Sn<sub>2</sub>La<sub>2</sub>Sr [P4/mbm] by r²SCAN → shear modulus 31.6 GPa, Young's modulus 77.6 GPa, Poisson ratio 0.23, density 5.82 g/cm³, hydrostatic bulk modulus 47.3 GPa, universal anisotropy index 0.16
Co<sub>2</sub>FeCr [P4/mmm] by r²SCAN → states at the Fermi level 0.68 per eV per atom
V<sub>6</sub>O<sub>7</sub>F<sub>5</sub> [P1] by HSE06 → sizes of the largest moments within atomic spheres (V) 1.56 μB
CaLa2ScSe4 [P2/m] by r2SCAN+rVV10 → reflectance (450 nm) 10 %, reflectance (550 nm) 14 %, reflectance (633 nm) 21 %, reflectance (650 nm) 26 %
CoK<sub>6</sub>S<sub>4</sub> [P6<sub>3</sub>mc] by r2SCAN+rVV10 → magnetic moment 0.00 μB/atom
Rh<sub>4</sub>Co<sub>3</sub> [I4/mmm] by r²SCAN → reflectance (450 nm) 66 %, reflectance (550 nm) 68 %, reflectance (633 nm) 70 %, reflectance (650 nm) 71 %
Ti<sub>3</sub>Y<sub>3</sub>O<sub>8</sub>Se<sub>2</sub> [P2<sub>1</sub>/m] by r2SCAN+U → electron effective mass 1.90 m_e
CoZr<sub>5</sub>Sb<sub>3</sub> [P6<sub>3</sub>/mcm] by r²SCAN → calculated band gap 0.00 eV
ZnC<sub>8</sub>O<sub>4</sub>F<sub>4</sub>·4H<sub>2</sub>O [P-1] by r2SCAN+rVV10 → elastic constant (C24) 0.3 GPa, elastic constant (C25) -4.2 GPa, elastic constant (C26) -0.8 GPa, elastic constant (C34) 0.2 GPa, elastic constant (C35) -30.1 GPa, elastic constant (C36) 11.0 GPa
NaGe<sub>3</sub>SbTe<sub>5</sub> [R3m] by r2SCAN+rVV10 → electrons per atom (filled shells, Ge 4s) 1.9, band centre from the valence band top (filled shells, Ge 4s) -7.27 eV, electrons per atom (filled shells, Ge 4p) 2.2, electrons per atom (filled shells, Sb 5s) 1.9, band centre from the valence band top (filled shells, Sb 5s) -8.73 eV, electrons per atom (filled shells, Sb 5p) 2.7
Zn3Ga2Se6 [R3] by r²SCAN → distance to the next valence band 0.03 eV
C<sub>10</sub>H<sub>6</sub>Cl<sub>6</sub>CuN<sub>2</sub> [C2/c] by HSE06 → calculated band gap 3.21 eV
Sn<sub>6</sub>Ni<sub>4</sub>Sc [I-42m] by r²SCAN → quadrupole coupling size (Ni) 9.26 MHz, highest NQR line (Ni) 4.66 MHz
FeTaO<sub>4</sub> (iron(III) tantalate) [Pnc2] by r2SCAN+U shifted to the HSE06 gap → refractive index at long wavelengths 2.25, electronic permittivity 5.04, refractive index at 589 nm 2.33, birefringence at long wavelengths 0.093, birefringence at 589 nm 0.100, Abbe number 19
NiPd3Au4 [I4/mmm] by r²SCAN → largest spin moment within a sphere 1.05 μB
KBi(C<sub>2</sub>O<sub>4</sub>)<sub>2</sub>·5H<sub>2</sub>O [Fdd2] by r2SCAN+rVV10 shifted to the HSE06 gap → refractive index at long wavelengths 1.64, electronic permittivity 2.70, refractive index at 589 nm 1.67, birefringence at long wavelengths 0.039, birefringence at 589 nm 0.048, Abbe number 39
SnPtPdSr [R3m] by r²SCAN → bulk modulus 67 GPa
RhRuV<sub>6</sub> [Cmmm] by r²SCAN → bulk modulus 235 GPa
UCa<sub>2</sub>K<sub>3</sub>Te<sub>6</sub> [C2/m] by r2SCAN+rVV10 → hole mass (at 2° from a) 1.8 m_e, hole mass (along b) 6.9 m_e, hole mass (at 2° from the normal to the ab plane) 12 m_e
AuSr<sub>2</sub>Sb [Fm-3m] by HSE06 → calculated band gap 0.85 eV
K(NH3)2Br [C2/c] by r2SCAN+rVV10 → energy above hull 18 meV/atom, cohesive energy 3.27 eV/atom, density 2.03 g/cm³
Na2CrNpO6 [P21/c] by r2SCAN+U → nearest neighbours (Cr–O) 1.97 Å, nearest neighbours (Np–O) 2.02 Å, nearest neighbours (Na–O) 2.37 Å
BiY<sub>3</sub>O<sub>3</sub> [C2/m] by r²SCAN → energy above hull 36 meV/atom, cohesive energy 6.36 eV/atom, density 6.59 g/cm³, formation energy with spin-orbit coupling -3.042 eV/atom
La4Os6O19 [I23] by r²SCAN → volume 12.8 Å³/atom [expt.: volume 12.78 Å³/atom (diffraction)]